Relaxed structures from a DFT study of Fe on Te's site in TeO2 (P41212)

They can include metastable forms and reference structures, such as a clean host or a free molecule. Learned potentials proposed many of the starting structures, and made any amorphous part.

A periodic cell (FeO32Te15, charge +5, net moment 1 μB), relaxed in HSE06 with forces of up to 0.25 eV/Å left:
48
Lattice="-9.6885 0 0 0 -9.6885 0 -4.8443 -4.8443 7.7035" pbc="T T T"
Te -4.66 -4.718 0.024
Te -9.498 -4.607 0.145
O -0.846 -8.72 0.272
O -3.08 -6.044 0.47
O -8.028 -6.093 0.596
O -3.135 -1.179 0.562
O -9.517 -8.955 0.902
O -4.155 -8.406 1.487
O -4.192 -3.683 1.513
O -8.938 -3.597 1.643
Te -2.611 -7.084 1.931
Te -2.57 -2.253 2.019
Te -7.323 -7.006 2.055
Te -7.239 -2.493 2.255
O -11.043 -5.482 2.445
O -6.124 -10.492 2.519
O -11.018 -10.398 2.496
O -6.184 -5.516 2.55
O -8.697 -6.726 3.293
O -3.745 -6.504 3.355
O -3.7 -11.467 3.464
O -8.447 -11.407 3.548
Te -4.798 -4.922 3.729
Te -9.895 -5.071 3.85
Te -5.002 -9.884 3.905
Te -10.08 -9.645 3.898
O -6.777 -3.394 3.989
O -11.574 -8.511 4.338
O -11.34 -3.559 4.27
O -6.469 -8.399 4.394
O -5.785 -10.958 5.294
O -10.558 -6.08 5.304
Te -7.549 -11.893 5.361
O -10.409 -10.817 5.35
O -5.325 -5.758 5.366
Te -11.875 -12.259 5.745
Te -7.13 -7.508 5.896
O -13.438 -13.333 6.022
Te -11.936 -7.435 5.963
O -8.299 -9.038 6.325
O -8.115 -13.652 6.363
O -13.159 -8.962 6.445
Fe -4.38 -5.128 6.845
O -10.858 -12.833 7.16
O -10.662 -7.962 7.181
O -5.876 -7.847 7.256
O -12.726 -6.211 7.317
Te -9.34 -14.324 7.679

A periodic cell (FeO32Te15, charge +4), relaxed in HSE06 with forces of up to 0.22 eV/Å left:
48
Lattice="-9.6885 0 0 0 -9.6885 0 -4.8443 -4.8443 7.7035" pbc="T T T"
Te -4.878 -4.716 0.12
Te -9.494 -4.588 0.054
O -3.14 -1.078 0.314
O -7.881 -5.858 0.534
O -3.216 -5.785 0.46
O -8.09 -1.128 0.687
Fe -9.37 -9.729 1.106
O -4.17 -8.284 1.246
O -4.227 -3.451 1.349
O -8.949 -3.459 1.463
O -8.926 -8.295 1.675
Te -2.635 -2.268 1.655
Te -2.601 -7.026 1.754
Te -7.257 -6.931 1.923
Te -7.245 -2.357 1.925
O -10.554 -10.401 1.962
O -6.037 -10.383 2.277
O -10.882 -5.557 2.345
O -5.838 -5.466 2.303
O -3.443 -11.192 3.16
O -3.572 -6.58 3.284
O -8.282 -6.373 3.377
O -8.089 -11.6 3.651
Te -4.973 -9.843 3.729
Te -9.88 -5.015 3.838
Te -4.823 -5.038 3.844
O -6.531 -3.969 4.316
Te -9.685 -9.507 4.425
O -6.658 -8.674 4.402
O -11.611 -3.864 4.471
O -11.387 -8.679 4.589
O -5.47 -11.179 4.958
O -10.336 -6.291 5.138
O -5.327 -6.327 5.119
O -10.301 -11.119 5.183
Te -7.182 -12.241 5.318
Te -11.9 -12.146 5.639
Te -6.929 -7.298 5.651
Te -12.011 -7.34 5.842
O -8.862 -9.038 6.114
O -8.596 -4.012 6.071
O -13.321 -8.878 6.282
O -5.012 -14.175 7.231
O -11.095 -12.816 7.167
O -6.114 -7.983 7.195
O -5.947 -13.319 7.257
O -11.003 -7.819 7.337
Te -9.551 -14.299 7.573

A periodic cell (FeO32Te15, charge +4), relaxed in HSE06 with forces of up to 0.18 eV/Å left:
48
Lattice="-9.6885 0 0 0 -9.6885 0 -4.8443 -4.8443 7.7035" pbc="T T T"
Te -9.513 -4.625 0.035
Te -4.844 -4.7 0.128
O -3.011 -0.966 0.411
O -7.988 -6.009 0.507
O -3.196 -5.753 0.46
O -8.115 -1.191 0.677
O -4.201 -8.232 1.246
Fe -9.379 -9.842 1.266
O -4.222 -3.39 1.318
O -8.875 -3.556 1.444
Te -2.587 -2.231 1.706
O -8.96 -8.366 1.784
Te -2.615 -7.016 1.757
Te -7.186 -2.417 1.826
Te -7.307 -7.009 1.925
O -6.001 -10.393 2.23
O -10.507 -10.486 2.285
O -10.868 -5.571 2.333
O -5.861 -5.47 2.274
O -3.445 -11.198 3.209
O -3.571 -6.558 3.283
O -8.283 -6.394 3.392
O -8.107 -11.585 3.534
Te -4.968 -9.852 3.698
Te -9.874 -5.039 3.837
Te -4.875 -5.01 3.81
O -6.579 -3.951 4.307
Te -9.704 -9.497 4.419
O -6.659 -8.681 4.43
O -11.584 -3.833 4.433
O -11.419 -8.704 4.602
O -5.518 -11.191 4.915
O -10.378 -6.306 5.129
O -5.352 -6.288 5.11
Te -7.27 -12.16 5.189
O -10.246 -11.109 5.261
Te -11.861 -12.149 5.642
Te -6.931 -7.299 5.665
Te -12.065 -7.343 5.822
O -8.884 -8.976 6.134
O -8.575 -4.013 6.092
O -13.321 -8.926 6.271
O -4.955 -14.001 7.066
O -5.833 -13.189 7.127
O -11.103 -12.896 7.162
O -6.067 -7.939 7.21
O -11.088 -7.771 7.365
Te -9.528 -14.293 7.583

A periodic cell (FeO32Te15, charge +5, net moment 1 μB), relaxed in DD-RSH-CAM with forces of up to 0.30 eV/Å left:
48
Lattice="-9.6885 0 0 0 -9.6885 0 -4.8443 -4.8443 7.7035" pbc="T T T"
Te -4.482 -9.404 0.002
Te -9.249 -4.615 0.18
O -0.528 -8.405 0.39
O -3.015 -6.223 0.451
O -3.301 -1.165 0.615
O -8.303 -6.229 0.666
O -9.335 -8.868 1.014
O -4.293 -8.367 1.496
O -3.991 -3.758 1.53
O -9.004 -3.756 1.806
Te -2.669 -7.096 2.046
Te -2.591 -2.159 2.034
Te -7.335 -6.998 2.076
O -6.297 -5.426 2.328
Te -7.575 -2.29 2.295
O -10.958 -5.634 2.366
O -1.778 -10.078 2.551
O -6.233 -10.551 2.827
O -8.941 -10.98 2.977
O -3.842 -6.259 3.246
O -8.592 -6.754 3.384
O -3.773 -11.608 3.46
Te -5.009 -4.807 3.615
Te -10.242 -9.69 3.849
Te -9.942 -5.093 3.807
O -7.366 -3.174 3.998
O -11.264 -3.573 4.081
Te -5.107 -10.094 4.189
O -6.348 -8.519 4.475
O -11.842 -8.373 4.566
O -5.742 -5.736 5.033
O -10.682 -10.877 5.191
O -10.823 -6.009 5.194
O -5.869 -11.298 5.544
Te -11.984 -12.484 5.6
Te -7.679 -11.892 5.629
O -3.675 -4.089 5.719
Te -6.995 -7.447 5.858
Te -11.595 -7.471 6.133
O -7.842 -13.495 6.605
O -7.723 -9.093 6.64
Fe -4.466 -5.714 6.553
O -10.812 -12.902 6.941
O -9.981 -7.851 6.85
O -12.493 -8.923 7.049
O -5.508 -7.444 6.995
O -12.44 -6.316 7.241
Te -9.209 -9.535 7.697

A periodic cell (FeO32Te15, charge +5, net moment 7 μB), relaxed in DD-RSH-CAM with forces of up to 0.30 eV/Å left:
48
Lattice="-9.6885 0 0 0 -9.6885 0 -4.8443 -4.8443 7.7035" pbc="T T T"
Te -4.699 -9.396 0.058
O -1.096 -8.342 0.067
Te -4.321 -4.794 0.07
Te -9.109 -4.69 0.112
O -10.025 -9.069 0.591
O -3.011 -6.23 0.598
O -3.029 -0.945 0.639
O -8.308 -6.327 0.707
O -4.325 -8.316 1.534
O -4.092 -4.026 1.716
O -8.74 -3.81 1.678
O -8.929 -11.002 2.143
Te -7.36 -2.312 2.113
Te -2.619 -2.06 2.05
Te -2.704 -7.13 2.171
Te -7.393 -7.015 2.234
O -6.306 -5.468 2.431
O -11.096 -5.615 2.57
O -6.527 -10.262 2.705
O -11.326 -10.388 3.055
O -4.085 -11.44 3.151
O -3.887 -6.374 3.434
Te -9.652 -9.779 3.486
O -8.679 -6.646 3.474
Te -4.97 -4.822 3.623
Te -5.14 -9.854 3.884
Te -10.017 -5.006 3.93
O -7.429 -3.019 3.905
O -11.403 -3.56 4.344
O -6.533 -8.308 4.462
O -11.122 -8.467 4.6
O -9.173 -10.885 4.95
O -5.724 -5.697 5.141
O -5.783 -10.956 5.229
O -10.692 -5.971 5.415
Te -7.601 -11.877 5.6
Te -12.2 -12.519 5.864
Te -7.097 -7.359 5.953
O -13.447 -4.177 6.023
Te -11.384 -7.596 6.148
O -8.523 -13.58 6.318
Fe -4.509 -5.79 6.616
O -12.407 -9.124 6.804
O -7.657 -9.014 6.842
O -5.549 -7.356 7.035
O -12.567 -6.585 7.103
O -11.015 -12.927 7.229
O -9.996 -7.791 7.282

A periodic cell (FeO32Te15, charge +4, net moment 2 μB), relaxed in DD-RSH-CAM with forces of up to 0.23 eV/Å left:
48
Lattice="-9.6885 0 0 0 -9.6885 0 -4.8443 -4.8443 7.7035" pbc="T T T"
Fe -9.223 -9.223 0
Te -4.7 -9.548 0.066
O -3.642 -6.047 0.494
O -7.942 -5.922 0.484
O -8.41 -1.167 0.491
O -3.136 -1.108 0.522
O -9.072 -3.634 1.393
O -4.192 -8.487 1.512
O -4.1 -3.497 1.487
O -8.695 -8.326 1.55
Te -7.728 -2.226 1.819
Te -7.467 -6.955 1.932
Te -2.741 -7.105 1.952
Te -2.44 -2.004 1.972
O -6.191 -10.421 2.444
O -10.931 -10.187 2.365
O -6.004 -5.603 2.4
O -11.024 -5.659 2.462
O -8.732 -11.427 3.31
O -3.599 -11.201 3.369
O -3.697 -6.629 3.426
O -8.417 -6.47 3.418
Te -9.821 -9.833 3.839
Te -5.134 -9.979 3.852
Te -9.92 -5.076 3.851
Te -4.987 -4.975 3.865
O -11.472 -8.541 4.279
O -6.356 -8.442 4.334
O -11.313 -3.571 4.286
O -6.583 -3.888 4.396
O -10.503 -6.178 5.242
O -5.578 -11.035 5.261
O -10.446 -10.848 5.305
O -5.342 -6.086 5.339
Te -6.847 -7.284 5.733
Te -11.802 -12.308 5.772
Te -11.946 -7.586 5.754
Te -7.07 -12.572 5.886
O -13.17 -13.539 6.154
O -13.33 -9.034 6.192
O -8.34 -8.944 6.214
O -8.479 -4.228 6.312
O -6.011 -13.255 7.214
O -10.767 -12.786 7.219
O -10.888 -8.48 7.214
O -5.952 -7.98 7.182
Te -14.392 -9.543 7.638
Te -9.269 -9.264 7.701

A periodic cell (FeO32Te15, charge +3, net moment 1 μB), relaxed in DD-RSH-CAM with forces of up to 0.17 eV/Å left:
48
Lattice="-9.6885 0 0 0 -9.6885 0 -4.8443 -4.8443 7.7035" pbc="T T T"
Te -4.596 -4.65 0.032
Te -9.39 -4.675 0.125
O -3.152 -1.049 0.546
O -9.695 -8.404 0.645
O -8.05 -6.066 0.639
O -3.118 -5.911 0.568
O -8.16 -1.097 0.851
O -4.199 -8.291 1.419
O -4.142 -3.523 1.412
O -8.862 -3.591 1.524
Te -7.283 -2.251 1.935
Te -2.636 -2.18 1.912
Te -2.671 -7.036 1.96
Te -7.287 -6.978 2.083
O -6.138 -10.301 2.433
O -10.97 -10.355 2.474
O -10.96 -5.514 2.451
O -6.107 -5.55 2.513
O -3.739 -11.37 3.32
O -8.581 -6.647 3.328
O -3.71 -6.475 3.385
O -8.243 -11.578 3.604
Te -5.021 -9.837 3.829
Te -10.019 -9.739 3.894
Te -9.9 -5.004 3.859
Te -4.948 -4.91 3.893
O -11.482 -8.557 4.4
O -6.525 -8.438 4.39
O -6.602 -3.754 4.379
O -11.382 -3.686 4.395
O -5.723 -11 5.113
O -10.383 -10.948 5.238
O -10.454 -6.162 5.205
Te -7.394 -12.078 5.297
O -5.454 -5.996 5.293
Te -11.927 -12.258 5.776
Te -11.871 -7.425 5.836
Te -7.147 -7.435 5.818
O -13.18 -4.258 6.116
O -8.438 -4.022 6.294
O -13.119 -8.999 6.45
O -8.269 -8.982 6.356
Fe -4.532 -5.999 7.066
O -10.86 -12.73 7.194
O -10.707 -7.895 7.158
O -5.86 -7.698 7.155
O -5.7 -13.28 7.537
Te -9.516 -14.252 7.69

A periodic cell (FeO32Te15, charge +3, net moment 7 μB), relaxed in DD-RSH-CAM with forces of up to 0.14 eV/Å left:
48
Lattice="-9.6885 0 0 0 -9.6885 0 -4.8443 -4.8443 7.7035" pbc="T T T"
Te -4.518 -4.655 0.003
Te -9.343 -4.673 0.141
O -3.087 -5.974 0.532
O -3.092 -1.087 0.539
O -8.145 -6.135 0.666
O -8.231 -1.171 0.738
O -9.764 -8.51 0.82
O -4.215 -8.315 1.418
O -4.139 -3.593 1.451
O -8.807 -3.635 1.572
Te -7.306 -2.236 1.913
Te -2.685 -7.044 1.974
Te -2.604 -2.174 1.952
Te -7.292 -6.968 2.126
O -6.232 -10.241 2.425
O -10.934 -5.547 2.416
O -11.038 -10.379 2.546
O -6.125 -5.504 2.471
O -3.832 -11.385 3.268
O -8.559 -6.621 3.387
O -3.739 -6.406 3.355
O -8.282 -11.571 3.546
Te -5.048 -9.832 3.796
Te -9.926 -4.978 3.848
Te -4.935 -4.823 3.812
Te -10.037 -9.749 3.948
O -11.389 -3.662 4.314
O -6.636 -3.713 4.329
O -11.499 -8.51 4.383
O -6.47 -8.34 4.412
O -5.772 -10.971 5.089
O -10.499 -6.113 5.21
O -5.457 -5.901 5.232
Te -7.447 -12.064 5.269
O -10.344 -10.887 5.314
Te -12.127 -12.549 5.826
Te -7.079 -7.333 5.841
Te -11.842 -7.431 5.851
O -13.245 -4.387 6.089
O -8.428 -4.008 6.306
O -13.017 -9.015 6.51
O -8.066 -8.912 6.478
Fe -4.414 -5.865 6.879
O -10.618 -7.87 7.123
O -5.644 -7.451 7.099
O -10.943 -12.915 7.191
Te -9.503 -14.289 7.689
O -5.748 -13.444 7.694

A periodic cell (FeO32Te15, charge +2), relaxed in DD-RSH-CAM with forces of up to 0.27 eV/Å left:
48
Lattice="-9.6885 0 0 0 -9.6885 0 -4.8443 -4.8443 7.7035" pbc="T T T"
Te -4.795 -9.5 0.044
Fe -9.247 -9.243 0.004
Te -4.601 -4.6 0
O -3.115 -1.153 0.39
O -7.915 -5.888 0.525
O -8.637 -1.162 0.468
O -3.142 -6.005 0.578
O -8.92 -8.296 1.338
O -4.165 -8.501 1.445
O -9.13 -3.675 1.429
O -4.072 -3.46 1.381
Te -7.849 -2.262 1.738
Te -7.417 -7.03 1.921
Te -2.575 -2.088 1.851
Te -2.594 -7.086 1.969
O -10.992 -10.286 2.362
O -6.287 -10.34 2.399
O -11.007 -5.577 2.48
O -6.085 -5.539 2.491
O -8.701 -11.459 3.279
O -3.692 -10.885 3.264
O -8.534 -6.566 3.309
O -3.715 -6.606 3.364
Te -5.28 -10.116 3.848
Te -9.919 -9.821 3.811
Te -4.979 -5.072 3.896
Te -9.888 -5.044 3.853
O -11.451 -8.555 4.342
O -6.043 -8.534 4.428
O -6.615 -3.854 4.427
O -11.411 -3.693 4.399
O -10.391 -10.928 5.214
O -10.415 -6.163 5.228
O -5.496 -11.121 5.299
O -5.448 -6.146 5.343
Te -11.93 -7.438 5.741
Te -11.878 -12.266 5.788
Te -6.932 -7.426 5.849
Te -7.105 -12.685 5.966
O -13.333 -9.004 6.27
O -8.305 -8.921 6.322
O -8.515 -4.281 6.28
O -13.134 -4.08 6.374
O -10.843 -7.984 7.129
O -6.003 -13.464 7.239
O -10.73 -12.759 7.182
O -5.995 -7.967 7.306
Te -14.342 -9.639 7.66

A periodic cell (FeO32Te15, charge +2, net moment 4 μB), relaxed in DD-RSH-CAM with forces of up to 0.15 eV/Å left:
48
Lattice="-9.6885 0 0 0 -9.6885 0 -4.8443 -4.8443 7.7035" pbc="T T T"
Te -4.836 -9.489 0.034
O -3.079 -1.125 0.372
O -8.443 -1.276 0.48
O -3.143 -6.004 0.582
O -7.941 -5.877 0.558
O -4.218 -8.459 1.425
O -8.724 -8.329 1.431
O -4.061 -3.457 1.362
O -9.147 -3.696 1.456
Te -7.772 -2.355 1.796
Te -2.565 -2.042 1.849
Te -2.605 -7.106 1.964
Te -7.513 -6.988 1.965
O -10.928 -10.29 2.325
O -6.316 -10.324 2.405
O -6.047 -5.688 2.487
O -10.983 -5.619 2.48
O -3.683 -10.81 3.236
O -8.678 -11.504 3.3
O -3.696 -6.615 3.394
O -8.486 -6.537 3.43
Te -5.284 -10.082 3.834
Te -9.874 -9.86 3.831
Te -4.971 -5.104 3.935
Te -9.957 -4.97 3.875
O -11.401 -8.535 4.342
O -11.402 -3.618 4.287
O -6.056 -8.492 4.431
O -6.615 -3.915 4.43
O -10.379 -10.922 5.225
O -5.507 -11.121 5.26
O -10.49 -6.071 5.265
O -5.405 -6.131 5.416
Te -11.937 -7.447 5.74
Te -11.988 -12.327 5.766
Te -7.158 -12.651 5.915
Te -6.96 -7.421 5.872
O -13.149 -4.108 6.154
O -13.346 -9.017 6.289
O -8.283 -8.907 6.312
O -8.574 -4.246 6.269
O -10.82 -7.99 7.117
O -6.06 -13.322 7.224
O -10.84 -12.814 7.179
O -5.991 -7.956 7.321
Fe -14.115 -14.201 7.649
Te -14.39 -9.611 7.669
Te -9.439 -9.433 7.693

A periodic cell (FeO32Te15, charge +1, net moment 3 μB), relaxed in DD-RSH-CAM with forces of up to 0.21 eV/Å left:
48
Lattice="-9.6885 0 0 0 -9.6885 0 -4.8443 -4.8443 7.7035" pbc="T T T"
Te -4.639 -9.568 0.043
Te -4.645 -4.642 0
O -7.928 -5.95 0.543
O -3.177 -1.16 0.537
O -8.332 -1.144 0.496
O -3.114 -5.965 0.561
O -4.114 -8.407 1.382
O -9.071 -3.59 1.406
O -4.12 -3.543 1.397
O -8.725 -8.351 1.539
Te -2.582 -7.102 1.925
Te -2.609 -2.251 1.937
Te -7.645 -2.183 1.858
Te -7.466 -7.001 1.964
O -11.038 -10.284 2.414
O -6.201 -10.398 2.459
O -6.036 -5.664 2.451
O -10.918 -5.58 2.466
O -8.697 -11.401 3.306
O -3.7 -11.439 3.342
O -3.664 -6.593 3.338
O -8.454 -6.503 3.425
Te -9.934 -9.811 3.801
Te -5.078 -9.921 3.852
Te -4.964 -5.085 3.903
Te -9.848 -4.999 3.853
O -11.337 -3.597 4.272
O -11.435 -8.505 4.365
O -6.59 -8.537 4.365
O -6.562 -3.85 4.393
O -5.56 -11.039 5.245
O -10.433 -6.066 5.24
O -10.495 -10.876 5.264
O -5.434 -6.182 5.299
Te -11.836 -12.311 5.736
Te -7.029 -12.488 5.843
Te -7.093 -7.455 5.774
Te -11.947 -7.429 5.781
O -13.188 -3.885 6.155
O -13.251 -8.966 6.323
O -8.386 -8.96 6.307
O -8.434 -4.227 6.302
O -10.809 -7.96 7.141
O -5.978 -13.175 7.196
O -10.802 -12.772 7.167
O -6.003 -8.018 7.174
Fe -14.088 -14.092 7.698
Te -14.413 -9.482 7.663

A periodic cell (FeO32Te15, net moment 4 μB), relaxed in DD-RSH-CAM with forces of up to 0.16 eV/Å left:
48
Lattice="-9.6885 0 0 0 -9.6885 0 -4.8443 -4.8443 7.7035" pbc="T T T"
Te -4.636 -9.561 0.022
Fe -9.28 -9.205 0.043
Te -4.644 -4.648 0.022
O -8.311 -1.109 0.502
O -3.146 -1.147 0.532
O -7.997 -6.012 0.567
O -3.112 -5.968 0.562
O -4.12 -8.413 1.368
O -9.028 -3.601 1.4
O -4.112 -3.529 1.396
O -8.925 -8.326 1.599
Te -7.624 -2.175 1.843
Te -2.588 -7.104 1.931
Te -2.595 -2.244 1.928
Te -7.448 -7.127 1.958
O -11.029 -10.292 2.413
O -6.197 -10.385 2.476
O -10.886 -5.608 2.452
O -6.077 -5.503 2.454
O -8.684 -11.39 3.284
O -3.69 -11.427 3.328
O -3.677 -6.573 3.316
O -8.437 -6.531 3.428
Te -9.911 -9.803 3.785
Te -9.782 -5.069 3.832
Te -5.08 -9.909 3.868
Te -5.015 -5.027 3.868
O -11.335 -3.631 4.255
O -6.581 -8.595 4.428
O -11.441 -8.514 4.364
O -6.586 -3.78 4.396
O -10.491 -10.89 5.228
O -5.493 -6.172 5.25
O -10.417 -6.099 5.231
O -5.531 -11.053 5.253
Te -11.834 -12.337 5.707
Te -7.046 -12.433 5.847
Te -11.951 -7.437 5.779
Te -7.053 -7.437 5.793
O -13.196 -13.564 6.19
O -13.223 -9.003 6.333
O -8.397 -8.967 6.338
O -8.419 -4.223 6.291
O -10.768 -12.81 7.115
O -6.011 -13.126 7.2
O -10.829 -7.953 7.156
O -5.963 -8.001 7.177
Te -14.361 -9.544 7.691

A periodic cell (FeO32Te15, charge -1, net moment 5 μB), relaxed in DD-RSH-CAM with forces of up to 0.23 eV/Å left:
48
Lattice="-9.6885 0 0 0 -9.6885 0 -4.8443 -4.8443 7.7035" pbc="T T T"
Te -4.693 -9.516 0.002
Fe -9.26 -9.26 0
Te -9.515 -4.691 0
Te -4.657 -4.656 0
O -3.106 -5.99 0.543
O -8.288 -1.161 0.525
O -3.132 -1.121 0.531
O -7.998 -5.952 0.579
O -4.131 -8.395 1.36
O -9.044 -3.593 1.417
O -4.107 -3.548 1.368
O -8.913 -8.295 1.52
Te -2.585 -7.107 1.927
Te -7.578 -2.219 1.852
Te -2.582 -2.212 1.918
Te -7.49 -7.108 1.958
O -6.206 -10.37 2.471
O -11.016 -10.348 2.476
O -10.925 -5.577 2.461
O -6.068 -5.46 2.456
O -8.622 -11.427 3.293
O -3.749 -11.427 3.272
O -3.68 -6.577 3.306
O -8.472 -6.51 3.414
Te -9.85 -9.849 3.84
Te -5.063 -9.908 3.852
Te -9.848 -5.004 3.852
Te -5.004 -5.006 3.864
O -11.354 -3.627 4.29
O -6.582 -8.593 4.433
O -11.42 -8.525 4.398
O -6.582 -3.778 4.411
O -5.526 -11.049 5.233
O -10.304 -10.912 5.249
O -5.503 -6.171 5.228
O -10.421 -6.08 5.243
Te -11.953 -12.333 5.746
Te -11.952 -7.429 5.777
Te -7.057 -7.425 5.786
Te -7.064 -12.421 5.852
O -13.14 -4.068 6.183
O -13.24 -8.975 6.344
O -8.393 -8.951 6.335
O -8.438 -4.199 6.289
O -10.797 -12.842 7.126
O -6.005 -13.133 7.178
O -10.835 -7.95 7.161
O -5.967 -7.977 7.174

A periodic cell (FeO32Te15, charge -2, net moment 4 μB), relaxed in DD-RSH-CAM with forces of up to 0.11 eV/Å left:
48
Lattice="-9.6885 0 0 0 -9.6885 0 -4.8443 -4.8443 7.7035" pbc="T T T"
Fe -9.282 -9.282 0
Te -9.521 -4.694 0.006
Te -4.651 -4.65 0
O -3.097 -5.977 0.545
O -8.094 -1.168 0.519
O -8.104 -6.026 0.607
O -3.095 -1.09 0.552
O -4.161 -8.373 1.347
O -9.015 -3.594 1.407
O -4.101 -3.531 1.357
O -9.035 -8.348 1.708
Te -2.576 -7.119 1.909
Te -7.523 -2.229 1.875
Te -2.551 -2.19 1.932
Te -7.6 -7.202 1.981
O -10.871 -5.609 2.445
O -6.063 -5.473 2.415
O -11.037 -10.359 2.54
O -6.177 -10.363 2.478
O -8.611 -11.426 3.289
O -3.75 -11.427 3.276
O -3.644 -6.565 3.297
O -8.437 -6.486 3.487
Te -5.021 -4.991 3.823
Te -9.836 -9.865 3.881
Te -5.042 -9.886 3.852
Te -9.836 -4.991 3.852
O -11.33 -3.592 4.217
O -6.583 -8.594 4.429
O -11.41 -8.488 4.407
O -6.583 -3.767 4.415
O -5.519 -11.021 5.226
O -5.515 -6.192 5.164
O -10.318 -10.907 5.289
O -10.453 -6.026 5.259
Te -12.045 -12.445 5.724
Te -7.074 -12.367 5.83
Te -11.963 -7.42 5.795
Te -7.034 -7.396 5.772
O -13.192 -4.19 5.996
O -8.375 -8.944 6.347
O -8.438 -4.171 6.297
O -13.218 -9.005 6.358
O -10.87 -12.948 7.098
O -6.013 -12.938 7.185
O -10.822 -7.941 7.159
O -5.935 -7.938 7.152
Te -9.537 -14.363 7.698

A periodic cell (FeO32Te15, charge -3, net moment 3 μB), relaxed in DD-RSH-CAM with forces of up to 0.15 eV/Å left:
48
Lattice="-9.6885 0 0 0 -9.6885 0 -4.8443 -4.8443 7.7035" pbc="T T T"
Te -4.674 -4.658 0.036
Te -9.542 -4.708 0.061
O -8.104 -1.181 0.533
O -3.12 -5.979 0.551
O -3.113 -1.119 0.594
O -8.215 -6.02 0.699
O -4.159 -8.37 1.289
O -9.038 -3.574 1.449
O -4.12 -3.55 1.398
O -9.11 -8.446 1.736
Te -7.569 -7.39 1.873
Te -2.571 -7.127 1.9
Te -7.54 -2.228 1.9
Te -2.548 -2.212 1.982
O -5.986 -5.492 2.336
O -10.942 -5.611 2.441
O -6.198 -10.33 2.492
O -11.063 -10.348 2.569
O -8.613 -11.391 3.314
O -3.792 -11.413 3.269
O -3.655 -6.605 3.293
O -8.591 -6.486 3.527
Te -9.809 -5.09 3.835
Te -4.997 -5.026 3.777
Te -5.06 -9.898 3.883
Te -9.853 -9.809 3.884
O -11.472 -3.468 4.116
O -11.435 -8.451 4.415
O -6.595 -3.786 4.353
O -6.581 -8.685 4.545
O -5.534 -6.215 5.113
O -5.529 -11.083 5.216
O -10.349 -10.835 5.292
O -10.583 -5.982 5.295
Te -12.04 -12.431 5.7
Te -7.079 -12.434 5.802
Te -11.997 -7.396 5.817
Te -7.047 -7.4 5.792
O -13.139 -4.209 6.037
O -8.329 -4.319 6.287
O -13.236 -9.033 6.41
O -8.392 -8.918 6.406
O -10.672 -12.973 6.861
O -5.988 -12.977 7.145
O -10.849 -7.927 7.174
O -5.937 -7.875 7.181
Te -9.52 -14.396 7.662
Fe -14.129 -14.16 7.685

A periodic cell (FeO32Te15, charge -4, net moment 4 μB), relaxed in DD-RSH-CAM with forces of up to 0.13 eV/Å left:
48
Lattice="-9.6885 0 0 0 -9.6885 0 -4.8443 -4.8443 7.7035" pbc="T T T"
Fe -9.121 -9.12 0.001
Te -4.679 -4.68 0.001
Te -9.571 -4.673 0.057
O -3.119 -6.004 0.546
O -7.998 -1.13 0.523
O -3.028 -1.13 0.569
O -8.222 -5.859 0.843
O -4.186 -8.413 1.3
O -4.101 -3.556 1.34
O -9.12 -3.449 1.397
O -9.226 -8.41 1.796
Te -7.684 -7.332 1.919
Te -2.545 -7.146 1.896
Te -7.545 -2.224 1.893
Te -2.542 -2.222 1.966
O -5.986 -5.516 2.344
O -10.887 -5.682 2.42
O -6.208 -10.348 2.497
O -11.074 -10.395 2.624
O -3.827 -11.431 3.21
O -8.607 -11.383 3.317
O -3.622 -6.605 3.294
O -8.526 -6.526 3.517
Te -4.984 -5.024 3.769
Te -5.046 -9.889 3.852
Te -9.87 -9.829 3.936
Te -9.849 -5.009 3.853
O -11.367 -3.678 4.189
O -11.449 -8.465 4.413
O -6.537 -3.76 4.387
O -6.589 -8.667 4.491
O -5.553 -6.226 5.083
O -5.506 -11.048 5.208
O -10.527 -6.042 5.288
O -10.362 -10.831 5.361
Te -7.067 -7.385 5.739
Te -12.17 -12.525 5.781
Te -7.069 -12.388 5.813
Te -11.99 -7.389 5.811
O -13.252 -4.375 5.911
O -8.29 -4.277 6.308
O -13.255 -9.031 6.406
O -8.4 -8.946 6.365
O -10.699 -13.062 6.862
O -5.973 -7.874 7.135
O -5.973 -12.84 7.182
O -10.848 -7.963 7.161
Te -9.517 -14.413 7.646

A periodic cell (FeO32Te15, charge +2, net moment 4 μB), relaxed in DD-RSH-CAM with forces of up to 0.22 eV/Å left:
{"group": "C2", "cell": {"a": 13.702, "b": 13.702, "c": 10.309, "beta": 131.65}, "sites": [["Fe", "2a", 0, 0.955, 0], ["O", "4c", 0.0594, 0.8569, 0.6837], ["O", "4c", 0.0639, 0.3525, 0.6798], ["O", "4c", 0.0666, 0.53, 0.4347], ["O", "4c", 0.0745, 0.0388, 0.4277], ["O", "4c", 0.0965, 0.9925, 0.9374], ["O", "4c", 0.1115, 0.4704, 0.9278], ["O", "4c", 0.1201, 0.392, 0.1816], ["O", "4c", 0.1202, 0.8803, 0.1987], ["O", "4c", 0.128, 0.1553, 0.8181], ["O", "4c", 0.1299, 0.6495, 0.8139], ["O", "4c", 0.1351, 0.2219, 0.0633], ["O", "4c", 0.1369, 0.7147, 0.0673], ["O", "4c", 0.1763, 0.7727, 0.5683], ["O", "4c", 0.1776, 0.2712, 0.5564], ["O", "4c", 0.1784, 0.6034, 0.3175], ["O", "4c", 0.1936, 0.0982, 0.3089], ["Te", "2a", 0, 0.4763, 0], ["Te", "2b", 0, 0.2673, 0.5], ["Te", "2b", 0, 0.78, 0.5], ["Te", "4c", 0.0983, 0.0133, 0.7627], ["Te", "4c", 0.1073, 0.4992, 0.7485], ["Te", "4c", 0.1449, 0.2469, 0.2476], ["Te", "4c", 0.1518, 0.745, 0.253], ["Te", "4c", 0.2465, 0.5191, 0.507], ["Te", "4c", 0.2477, 0.7347, 0.9918]]}
